First-principles data

| formula | symmetry | system | method | average volume per atom [Å³ per atom] | experiment |
|---|---|---|---|---|---|
| NiMn2FeO6 | R3 | - | DFT (r2SCAN) | 9.8 | - |
| tetragonal Bi2OSr4 | I4/mmm, tetragonal | - | DFT (r2SCAN) | 31.6 | - |
| triclinic K3O4Ru | P-1, triclinic | - | DFT (r2SCAN) | 17.1 | - |
| monoclinic AuI4O12Rb | C2, monoclinic | - | r2SCAN+rVV10 | 15.8 | volume 16.34 Å³/atom (293 K, diffraction) |
| Y3Au4In2 | Amm2 | - | DFT (r2SCAN) | 22.3 | - |
| trigonal Al2O7Si2 | P-31m, trigonal | - | DFT (r2SCAN) | 11.2 | - |
| monoclinic BaF7Nb | P21/m, monoclinic | - | DFT (r2SCAN) | 14.5 | - |
| orthorhombic B4LaRu | Cmmm, orthorhombic | - | DFT (r2SCAN) | 11.2 | - |
| tetragonal TaTeV | P4/nmm, tetragonal | - | DFT (PBE) | 21.1 | - |
| triclinic nitrogen dioxide | P-1, triclinic | - | r2SCAN+D4 | 13.2 | NO2 (P21/c): volume 13.54 Å³/atom (228 K, diffraction) |
| tetragonal ordered SrZnSb1.5As0.5 | I4mm, tetragonal | - | DFT (PBE) | 27.0 | - |
| orthorhombic ordered Cs0.75Li0.25Cl | Amm2, orthorhombic | - | r2SCAN+rVV10 | 33.6 | - |
| rhombohedral AuBr2Na | R-3m, rhombohedral | - | DFT (PBE) | 35.9 | - |
| tetragonal AlCuHTa | P4/nmm, tetragonal | - | DFT (r2SCAN) | 11.4 | - |
| tetragonal PSi2U7 | I4mm, tetragonal | - | DFT (r2SCAN) | 20.4 | - |
| rhombohedral B6N4Sc2Ti5 | R-3m, rhombohedral | - | DFT (PBE) | 9.4 | - |
| CsPdInF6 | F-43m | - | DFT (r2SCAN) | 17.5 | - |
| rhombohedral Nb3O6Zr | R-3, rhombohedral | without spin polarization | DFT (r2SCAN) | 14.1 | - |
| orthorhombic iridium heptafluoride | Aea2, orthorhombic | - | DFT (r2SCAN) | 14.8 | - |
| rhombohedral Cu3LiSe3 | R-3, rhombohedral | - | r2SCAN+rVV10 | 18.0 | - |
| trigonal Cl6CrCsV | P3m1, trigonal | - | r2SCAN+U | 30.6 | - |
| orthorhombic manganese carbodiimide | Fdd2, orthorhombic | - | DFT (r2SCAN) | 14.2 | - |
| orthorhombic O3RaTh | Pnma, orthorhombic | - | DFT (r2SCAN) | 18.9 | - |
| trigonal CaO6TeZr | P312, trigonal | - | DFT (r2SCAN) | 13.7 | - |